Computed values

As measured, V3Si (Pm-3n) has a plasma energy of 3.4 eV (Drude fit to optical constants). DFT (PBEsol) gives trivanadium silicide (space group P4/mmm, tetragonal) a DOS within ~0.2 eV of EF of 0.955 states/eV per atom, a ⟨vF⟩ of 2.372 10⁵ m/s, an intraband plasma frequency ωp (isotropic average) of 3.659 eV, a Drude plasma frequency for light polarized in the basal plane of 3.554 eV, a Drude ħω_p (c-axis component) of 3.861 eV and a direction-averaged ρλ of 9.970 10⁻¹⁶ Ω m².

r2SCAN meta-GGA predicts that Ti2WAl (space group P4/mmm) has a DOS within ~0.2 eV of EF of 0.552 states/eV per atom, a ⟨vF⟩ of 4.196 10⁵ m/s, a Hill shear modulus of 78.74 GPa, a modulus of elasticity (Hill average) of 201.7 GPa, an elastic stiffness c11 of 247.2 GPa and an elastic stiffness c12 of 122.9 GPa.

r2SCAN meta-GGA gives HfTiW6 (space group Cmmm) a DOS within ~0.2 eV of EF of 0.906 states/eV per atom.

PBEsol+SOC gives Ag2SeTe2 (space group C2/m, monoclinic) (shear strain of +3.6% between the [100] and [010] directions) a DOS within ~0.2 eV of EF of 0.522 states/eV per atom.